Calculated properties

scheelite zirconium germanate by HSE06 => volume 10 Å³ per atom [experimental value: volume 10.41 Å³/atom (diffraction)]
CsSc10Hf4S24 in P2/m by r²SCAN+rVV10 => volume 26 Å³ per atom
Pd₂NiSc₃ in P4/mmm, tetragonal by r2SCAN => volume 17 Å³ per atom
HgMgGeSiAsP₃ in P1, triclinic by r²SCAN+rVV10 => volume 22 Å³ per atom
MgCd2Se3 in Cmc21 by r²SCAN+rVV10 => volume 28 Å³ per atom
LaBaH₃O in P4/nmm, tetragonal by r²SCAN+rVV10 => volume 18 Å³ per atom
NiMgSb₂O₇ in P-1, triclinic by r²SCAN+U => volume 11 Å³ per atom
AuTi₄B₇ in P-3m1, trigonal by r2SCAN => volume 10 Å³ per atom
Al₅Ga₃Zn₄O₁₆ in P2, monoclinic by HSE06 => volume 10 Å³ per atom
Sn₂Hf₃O₈ in P2₁/c, monoclinic by r2SCAN => volume 14 Å³ per atom
scandium monosilicide in I4₁/amd, tetragonal by r2SCAN => volume 18 Å³ per atom
Hg₂Pt in P-62m, hexagonal by LDA => volume 18 Å³ per atom [experimental value: Hg2Pt (P4/mmm): volume 21.33 Å³/atom (diffraction)]
SnZrO₄ in Cmmm, orthorhombic by r2SCAN => volume 13 Å³ per atom
Er6PtCl10 in P-1 by r²SCAN+rVV10 => volume 26 Å³ per atom
In₃CuSe₅ in P2₁, monoclinic by r²SCAN+rVV10 => volume 27 Å³ per atom
tin(IV) iodate in P-1, triclinic by r²SCAN+rVV10 => volume 15 Å³ per atom [experimental value: volume 15.65 Å³/atom (296 K, diffraction)]
Nb6AlBi in I4/mmm by r2SCAN => volume 20 Å³ per atom
Cs16Ag7Bi8RhBr48 in I4/m by HSEsol => volume 35 Å³ per atom
IrIn₁₉Bi₁₂O₄₈ in R-3, rhombohedral by HSEsol => volume 14 Å³ per atom
Al₄In₄BiLiF₃₀ in P-1, triclinic by r²SCAN+rVV10 => volume 12 Å³ per atom
CoGe₄As₂ in P-3m1, trigonal by r2SCAN => volume 18 Å³ per atom
V₂Cu₅CaO₁₂ in P2₁/m, monoclinic by r2SCAN => volume 11 Å³ per atom
Zn(NH2)2 in I-42d by HSE06 => volume 10 Å³ per atom [experimental value: Zn(NH2)2 (I41/acd): volume 8.73 Å³/atom (diffraction)]
TiSi₂N₄ in P-3m1, trigonal by r2SCAN => volume 10 Å³ per atom